Simulation summary

Ba3MgTa2O9 (space group P-3m1, No. 164), at 6 GPa by HLE17 → calculated VBM–CBM gap 3.7 eV
Sn3STe2 (space group Cm, No. 8) by optB88-vdW → softest optical mode frequency at q = 0 (negative if unstable) 42.67 cm-1
ZrTaCoNi3 (space group R3m, No. 160) by EAM (force field) → average volume per atom 13 Å³/atom
CrFCl2 (space group Immm, No. 71), -1% biaxial strain in the (001) plane by rev-vdW-DF2 → average volume per atom 19 Å³/atom
Eu4MgIn3 (space group R-3m, No. 166), on the lattice of Ca4MgIn3 by PBEsol → density of states N(E) averaged over approximately EF ± 0.2 eV 2.109 states/eV per atom, spin polarization near the Fermi level 71.85 %, shear modulus (VRH average) 20.23 GPa, VRH Young's modulus 52.55 GPa, elastic constant C11 88.03 GPa, elastic constant C12 27.38 GPa
TiMnFePt (space group Pmmm, No. 47), -2.4% uniaxial strain along [001] by PBEsol → net magnetic moment μ 1.1 Bohr magnetons per atom
CS2 (space group Cmce), -1.6% biaxial strain in the (001) plane by HSE06+D3 → lattice constant a 6.528 Å, b lattice parameter 5.483 Å, mass density 1.433 g/cm3, average distance from each atom to its closest neighbor 1.543 Å, minimum distance from C to its nearest neighbors 1.543 Å, maximum first-shell bond length around carbon 1.543 Å [experiment: CS2 (Cmce): a = 6.344, b = 5.524, c = 8.997 Å (single crystal, 143 K, single-crystal X-ray diffraction, on the paper's own axes); unstrained CS2 (Cmce): density 1.554 g/cm³]
IrO2 (space group P42/mnm) by MACE-MPA-0 (machine-learned potential) → average volume per atom 11 Å³/atom [experiment: volume 10.68 Å³/atom (diffraction)]
La5Cd2Sn (space group I4/mcm) by LDA → density of states N(E) averaged over approximately EF ± 0.4 eV 1.307 states/eV per atom
MgO (space group Pm-3m), at 8 GPa by TPSS → calculated direct band gap 4.033 eV [experiment: MgO (rocksalt, Fm-3m) at ambient pressure: band gap 7.77 eV (300 K)]
Ar (space group R-3m, No. 166), at 2 GPa by HLE17 → calculated VBM–CBM gap 11.2 eV [experiment: Ar (solid, Fm-3m) at ambient pressure: band gap 14.16 eV (4.2 K, exciton absorption series limit)]
Cd3SnF2 (space group Cmcm, No. 63), at 1 GPa by r²SCAN → average volume per atom 19 Å³/atom
Ti3PtS8 (space group R-3m) by HSE06+D3 → calculated direct band gap 0.796 eV
D022 TaAl3 (space group I4/mmm, No. 139) by WC → calculated VBM–CBM gap 0.0 eV [experiment: band gap 0 eV (metallic, no gap)]
Ti3Sn (space group Pm-3m), -0.8% biaxial strain in the (001) plane by WC (remark: doubtful: the average over energy may be far from the value at the Fermi level itself, and can even change the other way) → density of states N(E) averaged over approximately EF ± 0.2 eV 1.479 states/eV per atom
CaCd2P2 (space group P-3m1, No. 164), -2% biaxial strain in the (0001) plane by PET-MAD-S 1.6 (machine-learned potential) → average volume per atom 22 Å³/atom [experiment: unstrained CaCd2P2 (P-3m1): volume 22.28 Å³/atom (diffraction)]
CsBe4As3 (space group P4/mmm, No. 123) by HSE06 → lattice constant a 3.794 Å, c 10.40 Å, mass density 4.367 g/cm3, average distance from each atom to its closest neighbor 2.449 Å
Ag4Zn2TiGeSe8 (space group C2) by PBEsol → effective mass of electrons 0.14 m0
BaSbO3 (space group C2/m, No. 12) by SevenNet-l3i5 (machine-learned potential) (remark: doubtful: the cell is unstable against strain in DFT) → shear modulus (VRH average) 38.68 GPa, VRH Young's modulus 104.5 GPa, Poisson's ratio (Voigt–Reuss–Hill average) 0.351, vL (polycrystal) 5.106 km s⁻¹, transverse elastic wave velocity in the polycrystal 2.446 km s⁻¹, Debye temperature from elastic wave velocities 326.5 K
Pd5Ag (space group C2/m, No. 12), +2% biaxial strain in the (001) plane, other dimensions held by r²SCAN (remark: doubtful) → E_strain 13.58 meV/atom
Mn2FeCo4Ni5 (space group Pmm2) by MACE-MPA-0 (machine-learned potential) → softest optical mode frequency at q = 0 (negative if unstable) 108.3 cm-1
U2PdC2 (space group I4/mmm, No. 139) by PBEsol → lattice constant a 3.446 Å, c 12.59 Å, mass density 13.47 g/cm3, average distance from each atom to its closest neighbor 2.191 Å
CuNCO (space group P21/m, No. 11) by r²SCAN+D3(BJ) → average volume per atom 13 Å³/atom
Au2CdGeS3Se (space group Cm, No. 8) by SCAN → effective mass of electrons 0.31 m0